Within rSCAN, B2NP in Cmm2 is found to have a m_e* of 0.41 m0.
Within PBEsol, monoclinic Nb3AsP2 in Cm (under biaxial strain of +1% in the (010) plane) (remark: doubtful: the average over energy may be far from the value at the Fermi level itself, and can even change the other way) is found to have a density of states N(E) averaged over approximately E_F ± 0.4 eV of 0.292 states/eV per atom.
Within SevenNet-0 (machine-learned potential), rhombohedral BiAl3O6 in R3 is found to have a mean atomic volume of 10.2 Å³/atom.
orthorhombic TlNbO3 in Pbcm was studied in PBEsol (remark: doubtful), where its m_e* equals 1.25 m0.
Within PBE, tetragonal LaBiAl2O6 in P4/mmm is found to have a calculated minimum direct band gap of 3.136 eV.
Within HSE06@PBE, trigonal Ga2CS in P3m1 (under biaxial strain of +2.4% in the (10-10) plane) is found to have a calculated energy band gap of 1.80 eV.
KGdSn2O6 in P4/mmm was studied in WC, where its largest on-site spin moment equals 7.010 μ_B.
hexagonal Ca3Li3SbPAs in P-6 was studied in MACE-MPA-0 (machine-learned potential), where its Hill-averaged shear modulus G_H equals 32.23 GPa, its Hill Young's modulus E_H equals 77.55 GPa, its C11 equals 76.72 GPa, its C12 equals 19.57 GPa, its C13 equals 27.25 GPa and its C33 equals 93.61 GPa.
hexagonal VSSe in P-6m2 (under biaxial strain of -2% in the (0001) plane) was studied in PBE, where its density of states N(E) averaged over approximately E_F ± 0.2 eV equals 0.673 states/eV per atom, its spin polarization around the Fermi energy equals -12.24 % and its largest on-site spin moment equals 0.501 μ_B.
Within r2SCAN, orthorhombic YSc2AlN4 in Pmm2 is found to have an a-axis length of 3.186 Å, a cell parameter along the b axis of 4.575 Å, a cell parameter along the c axis of 6.391 Å, a density ρ of 4.667 g/cm3 and a mean nearest-neighbour distance of 2.207 Å.
Within PBEsol, monoclinic PtPd3Ge4 in Pm (biaxially strained by -3% in the (001) plane, cell otherwise fixed) is found to have a calculated energy band gap of 0.00 eV.
When RuSe2 (Pa-3) is measured, the band gap is 0.76 eV (single crystal, optical absorption). orthorhombic RuSe2 in Pnnm was studied in GW (G0W0 from PBE), where its calculated energy band gap equals 0.67 eV.
Within PBEsol, TiSiC2 in P3m1 is found to have a density ρ of 3.577 g/cm3, a mean nearest-neighbour distance of 1.937 Å, an a-axis length of 3.182 Å, a cell parameter along the c axis of 10.58 Å and an average Ti-site bond length (4 nearest neighbors) of 2.001 Å.
Within PBE, stannite-type Cu2CdSiTe4 is found to have a calculated minimum direct band gap of 0.400 eV.
hexagonal CsRbMg2Br6 in P-6m2 was studied in LDA, where its formation enthalpy equals -1.94 eV per atom.
Within PBEsol, monoclinic GaIn2BSb4 in Pm is found to have a density of states N(E) averaged over approximately E_F ± 0.2 eV of 0.145 states/eV per atom.